When unstrained GaN (P63mc) is measured, the volume is 11.52 Å³/atom (diffraction). We ran GFN1-xTB (tight binding) on rocksalt GaN (No. 225) ((110)-plane biaxial strain: +1.5%) and found that its average volume per atom is 11.2 Å3/atom. We ran DFT (PBEsol) on Hf4InSnN2 (No. 187) and found that its average volume per atom is 16.3 Å3/atom. When Ba3SrO4 (No. 65) is calculated with MACE-MPA-0 (machine-learned potential), the average volume per atom is 20.8 Å3/atom. When InNbO4 (P2/c) is measured, the volume is 11.96 Å³/atom (diffraction). When InNbO4 (No. 13) is calculated with PET-OMat-S+D3(BJ) (machine-learned potential), the average volume per atom is 12.4 Å3/atom. When Si3C (No. 166) is calculated with DFT-LDA, the average volume per atom is 14.1 Å3/atom. Measurements on Se (P21/c) find a volume of 29.81 Å³/atom (299 K, diffraction). We ran rVV10 on Se (No. 12) and found that its average volume per atom is 29.3 Å3/atom. When Hf4Ir4BiSb3 (No. 215) is calculated with r2SCAN-L, the average volume per atom is 21.3 Å3/atom. When BeAg2TiSe4 (No. 82) (at a pressure of 1 GPa) is calculated with DFT (r2SCAN), the average volume per atom is 22.9 Å3/atom. In experiments on NiB (Cmcm), the volume is 8.02 Å³/atom (diffraction). We ran DFT-LDA on NiB (Cmcm) and found that its average volume per atom is 7.7 Å3/atom. We ran HSEsol+SOC on Zr4CdGa (I422) (-2% uniaxial strain along [110]) and found that its average volume per atom is 20.7 Å3/atom. We ran r2SCAN+rVV10 on Sr2CaZn (No. 99) and found that its average volume per atom is 38.1 Å3/atom. In experiments on unstrained Ba2In2O5 (Ima2), the volume is 16.97 Å³/atom (diffraction). We ran MACE-MPA-0 (machine-learned potential) on Ba2In2O5 (Ima2) (+2% biaxial strain in the (001) plane) and found that its average volume per atom is 18.2 Å3/atom. When SiGeO4 (P1) (+1% biaxial strain in the (100) plane) is calculated with DFT (PBEsol), the average volume per atom is 13.4 Å3/atom. When ScClIBr (No. 5) is calculated with rVV10, the average volume per atom is 32.5 Å3/atom. Experimentally, Ta3Sn (Pm-3n) has a volume of 18.36 Å³/atom (diffraction). When Ta3Sn (Cmcm) is calculated with MS-B86bl, the average volume per atom is 18.5 Å3/atom. We ran DFT (PBEsol) on Ag2CuZn (No. 12) and found that its average volume per atom is 14.7 Å3/atom.